| Compound | Symmetry | System | Method | Remark | Result | measured |
|---|---|---|---|---|---|---|
| pyrite-type PtSb2 | - | (001) in-plane biaxial strain of +1% | DFT (r2SCAN) | - | N(E) within ~0.4 eV of E_F 0.151 states/eV per atom; E_strain 3.849 meV/atom; mean in-plane stress σ_∥ (positive = tensile) 2.622 GPa | - |
| ordered Ga0.5Al0.5BN2 | P3m1 | - | SevenNet-0 (machine-learned potential) | - | C44 101.2 GPa; ν_VRH 0.308; Vickers hardness (empirical model) 17.18 GPa; polycrystalline longitudinal elastic wave velocity v_l 9.792 km/s; speed of sound (shear waves, polycrystal) 5.162 km/s; Debye temperature derived from elastic moduli 842.8 K | - |
| Co6Pd | C2/m | -3% biaxial strain in the (100) plane, other dimensions held | DFT-PBEsol | - | avg. NN distance r_NN 2.371 Å; minimum first-shell distance around Pd 2.481 Å; largest Pd–ligand distance in the first coordination shell 2.487 Å | - |
| CrSBr | Pmmn | uniaxially strained by -0.8% along [001] | rev-vdW-DF2 | - | largest atomic spin magnetic moment 2.885 μB; E_strain 0.166 meV/atom; uniaxial normal stress (compression negative) -0.177 GPa | unstrained CrSBr (orthorhombic FeOCl-type, Pmmn): ordered moment 3.09 μB (for Cr, 1.8 K, neutron powder diffraction) |
| orthorhombic ZnGeN2 | - | - | DFT-PBEsol | - | V/N 11.3 Å³/atom | volume 11.40 Å³/atom (diffraction) |
| cubic ScLaO3 | - | - | SevenNet-0 (machine-learned potential) | - | E_f -3.38 eV atom⁻¹ | - |
| ordered GaP0.5As0.5 | P3m1 | - | PBE+D3(BJ) | - | V/N 21.9 Å³/atom | - |
| ordered W0.5Mo0.5S2 | - | 2D slab, +1% uniaxial strain along the shortest lattice vector | HSE06@PBE | - | calculated bandgap energy 2.35 eV | - |
| barium nitride (Ba2N) | R-3m | - | r2SCAN+D3(BJ) | doubtful | E_f -0.66 eV atom⁻¹ | - |
| ordered Hg0.25Zn0.75Ba0.5Ca0.5O2 | P4/mmm | - | DFT-PBE | - | N(E) within ~0.4 eV of E_F 0.127 states/eV per atom | - |
| ordered Bi2Se0.5S0.5 | P-3m1 | - | r2SCAN+rVV10 | - | E_f -0.19 eV atom⁻¹ | - |
| tungsten rhenium oxide (W2ReO9) | P-3m1 | - | DFT (r2SCAN) | - | N(E) within ~0.4 eV of E_F 0.141 states/eV per atom | - |
| aluminum selenide (AlSe) | - | 2D slab | DFT (r2SCAN) | - | E_f -0.83 eV atom⁻¹ | - |
| AlB4P5 | Cm | - | PBE+D3(BJ) | doubtful | harmonic mean of the directional hole effective masses 0.349 m_e | - |
| ordered GeS0.5Se0.5 | - | 2D slab | WC | - | lowest optical phonon frequency at Γ (imaginary shown as negative) 74.86 cm⁻¹ | - |
| MgPb | Pmma | - | revPBE | doubtful | N(E) within ~0.2 eV of E_F 0.420 states/eV per atom | - |
| ordered ZrGe0.5Si0.5O4 | Pmmm | - | SevenNet-l3i5 (machine-learned potential) | - | E_f -2.57 eV atom⁻¹ | - |
| Cd3Se2Te | P3m1 | - | DFT-PBEsol | - | V/N 30.7 Å³/atom | - |
| manganese tin oxide (MnSnO3) | R3c | at 2.5 GPa | DFT-PBEsol | - | a-axis length 5.363 Å; cell length c 13.98 Å; ρ_calc 6.339 g/cc; avg. NN distance r_NN 2.053 Å | - |
| YAH (YAlO3) | - | - | DFT-PBE | - | a-axis length 3.476 Å; cell length c 11.47 Å; ρ_calc 4.536 g/cc; avg. NN distance r_NN 1.946 Å; minimum first-shell distance around O 1.820 Å; largest O–ligand distance in the first coordination shell 2.007 Å | a = 3.678, c = 10.52 Å (hexagonal); YAlO3 (orthorhombic perovskite, Pnma): density 5.35 g/cm³ |
| gallium selenide (GaSe) | - | 2D slab, constrained to the GaTe lattice | PBE+D3 | - | ionization potential 5.40 eV | - |
| barium strontium zirconium oxide (Ba2SrZr3O9) | Cmmm | - | DFT-PBEsol | - | V/N 14.5 Å³/atom | - |
| rubidium magnesium fluoride (Rb2MgF4) | I4/mmm | constrained to the K2MgF4 lattice | PBE+D3(BJ) | - | calculated minimum vertical band gap 7.223 eV | - |
| ordered Hf0.6Zr0.4S2 | - | 2D slab, +0.5% uniaxial strain along the shortest lattice vector | RPBE | - | E_vac − E_CBM 5.12 eV | - |